Calculated properties

Formula  System  Theory  Cell volume per atom [Å³/atom]  experimental value
wurtzite-derived Mg2PN3  +2.4% biaxial strain in the (100) plane  r2SCAN  11.1  unstrained Mg2PN3 (Cmc21): volume 10.87 Å³/atom (diffraction)